Simulation summary

- NbS2 (R-3m): DFT (PBEsol) density of electronic states g(E) within roughly 0.2 eV on either side of the Fermi level 0.561 states/eV per atom, average electron speed at the Fermi level 4.606 10⁵ m/s
- δ-GaSe: DFT-LDA (remark: doubtful: it includes the strain energy of another functional's geometry) formation enthalpy -0.54 eV atom⁻¹ [experiment: GaSe (phase not stated): formation enthalpy -161.2 kJ/mol]
- Ta₂HfC₃ (Immm), (001) face, 9.6 Å thick: PET-MAD-S 1.6 (machine-learned potential) specific surface energy 3.87 J/m2
- wurtzite InP (P6₃mc), (101̄0) face, 14.5 Å thick: DFT (PBE) calculated direct band gap 0.854 eV [experiment: InP (P63mc): band gap 1.42 eV (nanostructure, 300 K, photoluminescence)]
- rock-salt PbTe (Fm3̄m): r2SCAN meta-GGA calculated widest gap in the density of states around EF 1.094 eV, calculated energy separation between the highest filled and lowest empty states 1.094 eV [experiment: band gap 0.19 eV (rock salt, 4 K, earlier experiment)]
- NbTaC₂ (R3̄m), (101̄0) face, 4.6 Å thick: DFT (PBE) specific surface energy 3.40 J/m2
- SnZrSr₂O₆ (I4/m): SevenNet-0+D3(BJ) (machine-learned potential) V/N 13.8 A^3/atom
- InSbSTe₂ (R3m), 2D slab, layer count 2: HSE06@PBE (remark: doubtful) electron affinity 5.14 eV